Comparing methods with experiment: lattice constant c

hexagonal CsVCl3. Calculations give 6.193 Å with r²SCAN. In the lab it is 6.03 Å (diffraction).

Hf2Ni2Sn (P42/mnm). Calculations give 6.748 Å with GGA-PBE and 6.748 Å with r²SCAN. Measurements give 6.761 Å (single crystal, X-ray diffraction).

LaAuSb (P63/mmc). Calculations give 17.12 Å with r²SCAN. In the lab it is 16.831 Å (YPtAs-type hexagonal, 298 K, synchrotron powder XRD).

FeSnF6 (R-3). Calculations give 14.08 Å with r²SCAN. Measurements give 14.063 Å (diffraction) and 14.06 Å (powder, uncertain last digit).

NaGdSe2 (R-3m). Calculations give 20.62 Å with GGA-PBEsol. In the lab it is 20.82 Å (NaFeO2 type).

CuAu-type LiBi. Calculations give 4.164 Å with GGA-PBEsol, 4.228 Å with r²SCAN and 4.264 Å with GGA-PBE. In the lab it is 4.24 Å (α, L1_0) and 4.247 Å (tetragonally distorted CsCl (AuCu type)).

TiRuP (P-62m). Calculations give 3.626 Å with GGA-PBEsol and 3.667 Å with r²SCAN. Measurements give 3.542 Å (powder X-ray diffraction).

KCoAsO4 (R-3). Calculations give 29.05 Å with PBE+U. Measurements give 28.764 Å (295 K, powder XRD).

ZrSiS (P4/nmm). Calculations give 8.143 Å with r²SCAN, 8.033 Å with PBE0 and 8.153 Å with GGA-PBE. Experiment gives 8.07 Å (PbFCl type, X-ray diffraction).

CaIrSi3 (I4mm). Calculations give 9.891 Å with GGA-PBE and 9.842 Å with GGA-PBEsol. Experiment gives 9.873 Å (tetragonal, noncentrosymmetric CeRhSi3 type, 100 K, synchrotron powder XRD) and 9.871 Å (298 K, powder X-ray diffraction).

Sc6FeSb2 (P-62m). Calculations give 3.839 Å with GGA-PBEsol. Experiment gives 3.937 Å (diffraction).

UB4 (P4/mbm). Calculations give 3.894 Å with DFT-LDA, 3.913 Å with GGA-PBEsol and 4.004 Å with PBE0. Measurements give 3.979 Å (UB4 type, X-ray diffraction).